DFT results

crystal	space group	theory	average volume per atom [A^3/atom]	experimental value
Sb2S6O21	P-1	r2SCAN+rVV10	13.2	volume 13.51 Å³/atom (diffraction)
Nd3UO6Cl3	P63/m	r2SCAN	16.4	-
Ac6MnGe2S14	P3	r2SCAN+rVV10	25.4	-
Sr3Cu2IrO9	P-3m1	r2SCAN	11.8	-
Y6As3P2Se	C2/m	r2SCAN	23.9	-
LaAu2Al4Si	P4/nmm	r2SCAN	19.2	-
Rb3K3Bi2	P3m1	r2SCAN+rVV10	47.6	-
PbCePa2O8	I-4m2	r2SCAN	13.7	-